First-principles data

A neutral H interstitial in Si5C4Ge (Cm) (30-atom cell, from the pure elements) was studied in r2SCAN+SOC (remark: doubtful: it includes the strain energy of another functional's geometry), where its formation enthalpy equals 0.63 eV.
Within SCAN, WNiPbSrO6 (F-43m) is found to have a net magnetic moment μ of 0.20 μB/atom.
Experimentally, WSSe (alloy, P63/mmc) has an optical gap of 1.77 eV (1 layer, micro-photoluminescence peak). A sheet of WSSe (P-3m1) (4 layers) was studied in HSE06@PBE, where its calculated Eg^dir equals 2.253 eV.
A neutral Mg-on-Ca antisite in CaMg2 (P63/mmc) (36-atom cell, Mg-rich) was studied in PBEsol, where its formation enthalpy equals 0.19 eV.
Sc2InN3 (I4/mmm) was studied in PET-OMat-S (machine-learned potential), where its volume per atom equals 12.1 Å3/atom.
Within PBE, Sr2HfTiO6 (Fm-3m) (remark: doubtful: the cell and its end members may not have kept one structure) is found to have a SrTiO3–SrHfO3 mixing energy (Pm-3m endmembers as reference) of 4.309 meV atom⁻¹.
An As substitutional on Ge (next to 2 Ge and 2 Si) in SiGe (I-4m2) (doped with 6.67% arsenic) was studied in r2SCAN, where its a-axis length equals 3.921 Å, its unit-cell edge length c equals 16.66 Å, its average distance from the dopant site to its 4 nearest neighbors equals 2.460 Å and its relative change in mean atomic volume equals -0.082 %.
Zr at a substitutional site in Hf (Cmcm) (12.5% Zr doping, +0.75% biaxial strain in the (10-10) plane) was studied in vdW-DF-cx, where its mean density of states in a window of roughly ±0.4 eV centred on EF equals 0.901 states/eV per atom.
Li2Pt3 (C2/m) was studied in PBEsol, where its volume per atom equals 13.8 Å3/atom.
CuAu I was studied in RPBE, where its calculated energy gap equals 0.00 eV.
Sc2Co2SnSi (Fmm2) was studied in LDA, where its net magnetic moment μ equals 0.00 μB/atom.
A two-dimensional crystal of SnPbS2 (P21/m) (N = 3 layers) was studied in rev-vdW-DF2 (remark: doubtful), where its conduction band minimum below the vacuum level equals 3.77 eV.
A (100)-oriented surface of SnGeSi (C2/m) (H-capped slab of thickness 6.2 Å) was studied in r2SCAN, where its ionization potential (IP) equals 4.84 eV.
Within r2SCAN, chalcopyrite MgGeP2 is found to have a largest normal-mode wavenumber at the simulation cell's Brillouin-zone center of 390.3 cm⁻¹.
A sheet of AlNbN2Br2 (Pm) (2 layers) was studied in PBE+D3(BJ), where its conduction band minimum below the vacuum level equals 4.43 eV.
Within PW91, a (110)-oriented surface of zircon-type ScPO4 (9.4 Å thick) (remark: doubtful: it includes the strain energy of another functional's geometry) is found to have a specific surface energy of 0.75 J m-2.